When RhSnS (space group Pbca) is calculated with DFT (r2SCAN), the shear modulus is 75 GPa and the Young's modulus is 188 GPa.
We ran r2SCAN+rVV10 on Sc<sub>7</sub>PI<sub>12</sub> (space group R-3) and found that its shear modulus is 19 GPa and its Young's modulus is 46 GPa.
When CsZn4P3 (space group No. 123) is calculated with DFT (r2SCAN), the shear modulus is 28 GPa and the Young's modulus is 70 GPa.
When Tl2Te3O7 (space group P-1) is calculated with DFT (r2SCAN), the shear modulus is 15 GPa and the Young's modulus is 37 GPa.
When Ta<sub>2</sub>ZnC (space group P6<sub>3</sub>/mmc) is calculated with DFT (r2SCAN), the shear modulus is 110 GPa and the Young's modulus is 277 GPa.
We ran DFT (r2SCAN) on Pt2HfSi (space group Cmcm) and found that its shear modulus is 88 GPa and its Young's modulus is 233 GPa.
When Cs2Zn3S4 (space group Ibam) is calculated with r2SCAN+rVV10, the shear modulus is 21 GPa and the Young's modulus is 52 GPa.
When CaLa2S4 (phase not stated) is measured, the Young's modulus is 96 GPa (described as glass-ceramic). When CaLa<sub>2</sub>S<sub>4</sub> (space group I-42d) is calculated with DFT (r2SCAN), the shear modulus is 35 GPa and the Young's modulus is 90 GPa.
When ScTiN<sub>2</sub> (space group P4/mmm) is calculated with DFT (r2SCAN), the shear modulus is 193 GPa and the Young's modulus is 461 GPa.
We ran r2SCAN+rVV10 on Rb<sub>2</sub>NaBiSe<sub>4</sub> (space group I-42m) and found that its shear modulus is 9 GPa and its Young's modulus is 23 GPa.
When V<sub>2</sub>Cr<sub>2</sub>C<sub>3</sub> (space group C2/m) is calculated with DFT (r2SCAN), the shear modulus is 137 GPa and the Young's modulus is 334 GPa.
We ran r2SCAN+rVV10 on CdIn<sub>2</sub>SiAs<sub>4</sub> (space group I-4) and found that its shear modulus is 31 GPa and its Young's modulus is 79 GPa.
We ran DFT (r2SCAN) on AgCu<sub>2</sub>SbTe<sub>4</sub> (space group I-42m) and found that its shear modulus is 18 GPa and its Young's modulus is 49 GPa.
When NbN (hexagonal epsilon-NbN, P63/mmc) is measured, the shear modulus is 200.5 GPa (ceramic, 300 K, ultrasonic interferometry). When NbN (ε, hexagonal, P63/mmc) is measured, the Young's modulus is 480 GPa. When WC-type NbN (space group P-6m2) is calculated with DFT-PBEsol, the shear modulus is 227 GPa and the Young's modulus is 556 GPa.
We ran DFT (r2SCAN) on ScRe<sub>2</sub>O<sub>6</sub> (space group P2<sub>1</sub>/c) and found that its shear modulus is 121 GPa and its Young's modulus is 312 GPa.
We ran DFT (r2SCAN) on Heusler YPd<sub>2</sub>Sn and found that its shear modulus is 21 GPa and its Young's modulus is 58 GPa.
We ran r2SCAN+U+rVV10 on Sr2CuO3 (space group Immm) and found that its shear modulus is 63 GPa and its Young's modulus is 159 GPa.
When Np<sub>2</sub>Ru<sub>3</sub>Ge (space group R-3m) is calculated with DFT (r2SCAN), the shear modulus is 47 GPa and the Young's modulus is 127 GPa.
When L12 Cu3Al (space group Pm-3m) is calculated with DFT (r2SCAN), the shear modulus is 45 GPa.
When La<sub>4</sub>Zr<sub>3</sub>O<sub>12</sub> (space group R-3) is calculated with DFT (r2SCAN), the shear modulus is 78 GPa and the Young's modulus is 198 GPa.
When Cu<sub>2</sub>TcI<sub>6</sub> (space group R-3) is calculated with r2SCAN+rVV10, the shear modulus is 11 GPa and the Young's modulus is 27 GPa.
When PdGeS (space group Pca2<sub>1</sub>) is calculated with r2SCAN+rVV10, the shear modulus is 65 GPa and the Young's modulus is 167 GPa.
When NdRh3Si2 (space group No. 74) is calculated with DFT (r2SCAN), the shear modulus is 100 GPa and the Young's modulus is 254 GPa.
We ran r2SCAN+rVV10 on PtTe (space group R-3m) and found that its shear modulus is 29 GPa and its Young's modulus is 76 GPa.
When RaPt<sub>5</sub>Si<sub>12</sub> (space group C2/m) is calculated with DFT (r2SCAN), the shear modulus is 71 GPa and the Young's modulus is 182 GPa.
We ran DFT (r2SCAN) on Y<sub>3</sub>Ni (space group Pnma) and found that its shear modulus is 20 GPa and its Young's modulus is 52 GPa.
When Ba<sub>3</sub>InN (space group C2/m) is calculated with DFT (r2SCAN), the shear modulus is 7 GPa and the Young's modulus is 19 GPa.
As measured, MoSi2 (I4/mmm) has a shear modulus of 162.9 GPa (tetragonal, 298 K, about 95% dense, 5.966 g/cc) and a Young's modulus of 407 GPa (ceramic, 5% porosity). We ran r2SCAN+rVV10 on alpha-MoSi2 (space group I4/mmm) and found that its shear modulus is 199 GPa and its Young's modulus is 460 GPa.
When perovskite DyVO<sub>3</sub> is calculated with r2SCAN+U, the shear modulus is 95 GPa and the Young's modulus is 246 GPa.
When Ni<sub>6</sub>InSi (space group P4/mmm) is calculated with DFT (LDA), the shear modulus is 78 GPa and the Young's modulus is 209 GPa.
We ran r2SCAN+U+rVV10 on La<sub>4</sub>PtO<sub>8</sub> (space group C2/m) and found that its shear modulus is 45 GPa and its Young's modulus is 118 GPa.
When Ni4Ta2O9 (space group P-3c1) is calculated with r2SCAN+U, the shear modulus is 77 GPa and the Young's modulus is 204 GPa.